First-principles data

body-centered cubic molybdenum, at 2.5 GPa | PET-MAD-S 1.6 (machine-learned potential) | average volume per atom: 15.6 A^3/atom; vs experimental value: Mo (Im-3m) at ambient pressure: volume = 15.57 Å³/atom (diffraction)
Li2PtAl (F-43m) | DFT (PBEsol) | average volume per atom: 13.5 A^3/atom; vs experimental value: volume = 13.47 Å³/atom (diffraction)
BaMg2Sb2 (P-3m1) | PET-MAD-S 1.6+D3(BJ) (machine-learned potential) | average volume per atom: 31.8 A^3/atom; vs experimental value: volume = 31.92 Å³/atom (diffraction)
B1 scandium monosulfide | SevenNet-l3i5 (machine-learned potential) | average volume per atom: 17.8 A^3/atom; vs experimental value: volume = 17.23 Å³/atom (diffraction)